Computed values

crystal; symmetry; method; remark; enthalpy of formation [eV/atom]; lab value
Gd(NO3)(OH)2; #4; DFT-PBE; -; -1.49; -
C14 TiCr2; #194; rVV10; -; -0.08; -
1T-ZrS2; -; B3LYP; it relaxed far from the starting structure; -1.82; formation enthalpy -577.4 kJ/mol (hexagonal, 298 K)
BiCu3O2(SeO3)2Cl; #59; DFT-PBE; -; -0.79; -
weissbergite (TlSbS2); P-1; optB86b-vdW; -; -0.38; -
TlPbI3; #63; RPBE; -; -0.69; -
LiGaSe2; Pna21; r2SCANh; -; -1.09; -
NdB6; Pm-3m; SCAN; -; -0.52; formation enthalpy -327 kJ/mol (at 298 K)